brannerite-type MgV2O6: theory against experiment

Highest zone-center phonon (calculated without LO-TO splitting): calculated: r²SCAN+U 958 cm⁻¹; r²SCAN+rVV10 948 cm⁻¹; DFT (r2SCAN) 962 cm⁻¹ | expt.: 925 cm⁻¹ (powder, Raman); 922 cm⁻¹ (monoclinic brannerite-type, powder, 300 K, Raman)
Volume: calculated: r²SCAN+D3 10.92 Å³/atom; optB88-vdW 11.33 Å³/atom; rVV10 11.54 Å³/atom; MS2 11.15 Å³/atom; DFT (LDA) 10.47 Å³/atom; revPBE+D3 11.29 Å³/atom; r²SCAN+rVV10 10.89 Å³/atom; revTPSS 11.08 Å³/atom; r²SCANh 11.24 Å³/atom; DFT-PBEsol 11.01 Å³/atom; DFT (r2SCAN) 11.24 Å³/atom; LAK 11.58 Å³/atom; HSE06+D3 10.9 Å³/atom; vdW-DF-cx 11.02 Å³/atom | expt.: 11.28 Å³/atom (diffraction)
Formation energy: calculated: PET-OMATPES (a learned potential that was trained on r²SCAN), at its own relaxed structure and not DFT's -2.594 eV/atom; optB88-vdW -2.704 eV/atom; RPA, on the r²SCAN structure -2.51 eV/atom; DFT (LDA) -2.746 eV/atom; DFT (r2SCAN) -2.663 eV/atom; r²SCAN+D3 -2.667 eV/atom; DFT-PBEsol -2.501 eV/atom; vdW-DF-cx -2.547 eV/atom; revTPSS -2.42 eV/atom; r²SCAN+U+rVV10 -2.526 eV/atom; PBE+D3 -2.445 eV/atom; SCAN -2.705 eV/atom; rVV10 -2.636 eV/atom; HSE06+D3 -2.478 eV/atom | expt.: -526.19 kcal/mol, or -2.5353 eV/atom (formation enthalpy, 298 K); -2202 kJ/mol, or -2.536 eV/atom (formation enthalpy, 298 K)